DFT (r2SCAN) gives LaZn3Al (I4mm) a lattice parameter a of 4.343 Å, a unit-cell parameter c of 10.45 Å, a D_calc of 6.099 g/cm³, a mean nearest-neighbour (NN) spacing of 2.689 Å, a minimum first-shell coordination distance d_min of Al of 2.515 Å and a distance from Al to its farthest first-shell neighbor of 2.570 Å.
DFT (r2SCAN) predicts that ordered Sc0.4In0.2Ga0.4N (I4mm) has a lattice parameter a of 3.174 Å, a unit-cell parameter c of 21.84 Å, a D_calc of 6.251 g/cm³ and a mean nearest-neighbour (NN) spacing of 2.105 Å.
r2SCAN+rVV10 predicts that Pt2NiPdS8 (P-1) has a lattice parameter a of 6.048 Å, a b-axis lattice constant of 6.099 Å, a unit-cell parameter c of 7.028 Å, a D_calc of 6.330 g/cm³ and a mean nearest-neighbour (NN) spacing of 2.323 Å.
DFT (r2SCAN) predicts that triclinic CuWO4 (P-1) (+3% axial strain in the [001] direction) has a lattice parameter a of 4.682 Å, a b-axis lattice constant of 4.867 Å, a unit-cell parameter c of 6.053 Å, a D_calc of 7.603 g/cm³, a mean nearest-neighbour (NN) spacing of 1.851 Å and a minimum first-shell coordination distance d_min of Cu of 1.905 Å. Experiment gives CuWO4 (P-1) a = 4.71, b = 5.845, c = 4.888 Å (on the paper's own axes). Experiment gives unstrained CuWO4 (P-1) a density of 7.5 g/cm³ (298 K).
DFT (r2SCAN) gives MoSi4C5 (R3m) ((0001) plane strained biaxially by -0.5%) a lattice parameter a of 3.076 Å, a unit-cell parameter c of 39.36 Å, a D_calc of 4.146 g/cm³, a mean nearest-neighbour (NN) spacing of 1.893 Å, a minimum first-shell coordination distance d_min of Si of 1.876 Å and a distance from Si to its farthest first-shell neighbor of 1.913 Å.
DFT (PBEsol) gives SmTlTe2 (R-3m) a lattice parameter a of 4.484 Å, a unit-cell parameter c of 23.47 Å, a D_calc of 7.438 g/cm³ and a mean nearest-neighbour (NN) spacing of 3.189 Å. Experiment gives it a = 4.52, c = 24.24 Å (α-NaFeO2 type) and a density of 7.08 g/cm³ (α-NaFeO2 type, X-ray density).
DFT (r2SCAN) gives Mn2RuGa (P4/mmm) (under an applied pressure of 4 GPa) a lattice parameter a of 3.663 Å, a unit-cell parameter c of 3.997 Å, a D_calc of 8.690 g/cm³, a mean nearest-neighbour (NN) spacing of 2.590 Å, a minimum first-shell coordination distance d_min of Ga of 2.590 Å and a distance from Ga to its farthest first-shell neighbor of 2.711 Å.
DFT (r2SCAN) gives V6GeGa (Pm-3) (at 6 GPa) a lattice parameter a of 4.704 Å, a D_calc of 7.149 g/cm³, a mean nearest-neighbour (NN) spacing of 2.411 Å and a mean distance d_avg of the 12 nearest atoms from the Ga site of 2.633 Å.
DFT (PBEsol) gives Fe6CoGe (P4/mmm) a lattice parameter a of 3.975 Å, a unit-cell parameter c of 5.717 Å, a D_calc of 8.578 g/cm³ and a mean nearest-neighbour (NN) spacing of 2.437 Å.
DFT (PBEsol) gives CoNiAl6 (R3m) a lattice parameter a of 2.769 Å, a unit-cell parameter c of 51.76 Å, a D_calc of 4.051 g/cm³ and a mean nearest-neighbour (NN) spacing of 2.598 Å.
DFT (r2SCAN) predicts that Cd4SnSiO8 (P2/m) (at 3 GPa) has a lattice parameter a of 5.532 Å, a b-axis lattice constant of 3.057 Å, a unit-cell parameter c of 9.685 Å, a D_calc of 7.348 g/cm³, a mean nearest-neighbour (NN) spacing of 2.027 Å and a minimum first-shell coordination distance d_min of Sn of 2.052 Å.
DFT (r2SCAN) gives Mg6SnAl (P4/mmm) a lattice parameter a of 4.407 Å, a unit-cell parameter c of 8.776 Å, a D_calc of 2.841 g/cm³, a mean nearest-neighbour (NN) spacing of 3.074 Å, a minimum first-shell coordination distance d_min of Mg of 3.060 Å and a distance from Mg to its farthest first-shell neighbor of 3.159 Å.
r2SCAN+rVV10 gives PdInF6 (C2/m) a lattice parameter a of 5.268 Å, a b-axis lattice constant of 8.078 Å, a unit-cell parameter c of 5.195 Å, a D_calc of 5.199 g/cm³, a mean nearest-neighbour (NN) spacing of 1.991 Å and a cell angle beta (conventional cell) of 104.4 °.
r2SCAN+rVV10 predicts that Ti2S2SeTe (Pm) has a lattice parameter a of 6.053 Å, a b-axis lattice constant of 3.383 Å, a unit-cell parameter c of 6.936 Å, a D_calc of 4.513 g/cm³, a mean nearest-neighbour (NN) spacing of 2.486 Å and a cell angle beta (conventional cell) of 108.3 °.
r2SCAN+D3(BJ) gives ordered W0.5Mo0.5S0.5Se1.5 (Pm) a lattice parameter a of 5.657 Å, a b-axis lattice constant of 3.268 Å, a unit-cell parameter c of 12.90 Å, a D_calc of 7.644 g/cm³, a mean nearest-neighbour (NN) spacing of 2.465 Å and a cell angle beta (conventional cell) of 90.03 °.
DFT (r2SCAN) gives Ag5Pd3Al (Imm2) a lattice parameter a of 3.880 Å, a b-axis lattice constant of 8.742 Å, a unit-cell parameter c of 8.546 Å, a D_calc of 10.15 g/cm³, a mean nearest-neighbour (NN) spacing of 2.733 Å and a minimum first-shell coordination distance d_min of Al of 2.662 Å.
DFT (r2SCAN) gives ordered Sn0.5Ge0.5Se (C2/m) (+1% axial strain in the [0001] direction) a lattice parameter a of 7.090 Å, a b-axis lattice constant of 4.096 Å, a unit-cell parameter c of 7.209 Å, a D_calc of 5.864 g/cm³, a mean nearest-neighbour (NN) spacing of 2.879 Å and a minimum first-shell coordination distance d_min of Sn of 2.983 Å.
DFT (r2SCAN) predicts that SrZrSb (I4/mmm) ((001) plane strained biaxially by +2.4%) has a lattice parameter a of 4.598 Å, a unit-cell parameter c of 17.37 Å, a D_calc of 5.439 g/cm³, a mean nearest-neighbour (NN) spacing of 3.191 Å, a minimum first-shell coordination distance d_min of Sb of 3.100 Å and a distance from Sb to its farthest first-shell neighbor of 3.627 Å.
DFT (r2SCAN) predicts that tetragonal YC2 (I4/mmm) (-1% uniaxial strain along [110]) has a lattice parameter a of 3.662 Å, a unit-cell parameter c of 6.187 Å, a D_calc of 4.520 g/cm³, a mean nearest-neighbour (NN) spacing of 1.678 Å, a minimum first-shell coordination distance d_min of Y of 2.447 Å and a distance from Y to its farthest first-shell neighbor of 2.685 Å. Experimentally, unstrained YC2 (I4/mmm) has a = 3.664, c = 6.169 Å (diffraction) and a density of 4.58 g/cm³ (X-ray density).
rVV10 predicts that C18H10F3NO6S4 (P-1) (under an applied pressure of 3 GPa) has a lattice parameter a of 7.660 Å, a b-axis lattice constant of 7.532 Å, a unit-cell parameter c of 16.03 Å, a D_calc of 2.058 g/cm³, a mean nearest-neighbour (NN) spacing of 1.277 Å and a minimum first-shell coordination distance d_min of F of 1.358 Å. Experiment gives C18H10F3NO6S4 (P-1) a = 7.893, b = 8.096, c = 16.569 Å (single crystal, 300 K, single-crystal X-ray diffraction, on the paper's own axes).
DFT (r2SCAN) predicts that VZrCN (R3m) has a lattice parameter a of 3.119 Å, a unit-cell parameter c of 15.17 Å, a D_calc of 6.555 g/cm³, a mean nearest-neighbour (NN) spacing of 2.162 Å, a minimum first-shell coordination distance d_min of V of 2.106 Å and a distance from V to its farthest first-shell neighbor of 2.174 Å.
DFT (r2SCAN) predicts that Ge4Si5C3 (Cm) (at 4 GPa) has a lattice parameter a of 21.21 Å, a b-axis lattice constant of 3.764 Å, a unit-cell parameter c of 5.380 Å, a D_calc of 3.633 g/cm³, a mean nearest-neighbour (NN) spacing of 1.933 Å and a volumetric change of -7.640 %.
r2SCAN+D3(BJ) predicts that C6H6N2O2S (P-1) has a lattice parameter a of 4.872 Å, a b-axis lattice constant of 5.635 Å, a unit-cell parameter c of 12.73 Å, a D_calc of 1.633 g/cm³ and a mean nearest-neighbour (NN) spacing of 1.164 Å.
r2SCAN+D3(BJ) predicts that ScInTe3 (Cmc21) has a lattice parameter a of 4.286 Å, a b-axis lattice constant of 21.84 Å, a unit-cell parameter c of 7.066 Å, a D_calc of 5.450 g/cm³ and a mean nearest-neighbour (NN) spacing of 2.806 Å.
DFT (r2SCAN) predicts that LaNi (Cmcm) has a lattice parameter a of 3.823 Å, a b-axis lattice constant of 11.01 Å, a unit-cell parameter c of 4.323 Å, a D_calc of 7.216 g/cm³, a mean nearest-neighbour (NN) spacing of 2.827 Å and a minimum first-shell coordination distance d_min of La of 2.959 Å. In the lab, it shows a = 3.907, b = 10.81, c = 4.396 Å (on the paper's own axes).
DFT (r2SCAN) predicts that LaYSc2O6 (P4/mmm) has a lattice parameter a of 4.026 Å, a unit-cell parameter c of 8.048 Å, a D_calc of 5.268 g/cm³ and a mean nearest-neighbour (NN) spacing of 2.170 Å.
DFT (r2SCAN) gives Hf2InC MAX phase (P63/mmc) a lattice parameter a of 3.310 Å, a unit-cell parameter c of 14.78 Å, a D_calc of 11.46 g/cm³, a mean nearest-neighbour (NN) spacing of 2.481 Å, a minimum first-shell coordination distance d_min of C of 2.263 Å and a distance from C to its farthest first-shell neighbor of 2.263 Å. When Hf2InC (P63/mmc) is measured, a = 3.3, c = 14.73 Å (MAX phase) and the density is 11.57 g/cm³ (theoretical density from lattice parameters).
r2SCAN+D3(BJ) gives TaW2S6 (Cm) (-1.6% uniaxial strain along [010]) a lattice parameter a of 12.31 Å, a b-axis lattice constant of 3.178 Å, a unit-cell parameter c of 9.631 Å, a D_calc of 7.553 g/cm³, a mean nearest-neighbour (NN) spacing of 2.410 Å and a minimum first-shell coordination distance d_min of Ta of 2.428 Å.
DFT (r2SCAN) predicts that M'-LuTaO4 ((100) plane strained biaxially by +1%) has a lattice parameter a of 5.038 Å, a b-axis lattice constant of 5.477 Å, a unit-cell parameter c of 5.304 Å, a D_calc of 9.584 g/cm³, a mean nearest-neighbour (NN) spacing of 1.975 Å and a minimum first-shell coordination distance d_min of Lu of 2.247 Å. Experiment gives LuTaO4 (M'-type fergusonite, P2/a, P2/c) a = 5.237, b = 5.424, c = 5.058 Å (ceramic, P2/a setting, powder XRD, on the paper's own axes). Experiment gives unstrained LuTaO4 (phase not stated) a density of 9.75 g/cm³.
DFT (r2SCAN) predicts that TaWIrCo5 (Amm2) has a lattice parameter a of 4.144 Å, a b-axis lattice constant of 5.207 Å, a unit-cell parameter c of 8.938 Å, a D_calc of 14.67 g/cm³ and a mean nearest-neighbour (NN) spacing of 2.493 Å.
DFT (PBEsol) predicts that PuIr3B2 (P6/mmm) ((0001) plane strained biaxially by +2.4%) has a lattice parameter a of 5.753 Å, a unit-cell parameter c of 2.845 Å, a D_calc of 17.15 g/cm³, a mean nearest-neighbour (NN) spacing of 2.297 Å, a minimum first-shell coordination distance d_min of B of 2.187 Å and a distance from B to its farthest first-shell neighbor of 2.187 Å.
DFT (PBEsol) gives FePt6Ni (P4/mmm) (+1.5% biaxial strain in the (001) plane) a lattice parameter a of 5.513 Å, a unit-cell parameter c of 7.521 Å, a D_calc of 18.67 g/cm³, a mean nearest-neighbour (NN) spacing of 2.707 Å, a minimum first-shell coordination distance d_min of Fe of 2.706 Å and a distance from Fe to its farthest first-shell neighbor of 2.757 Å.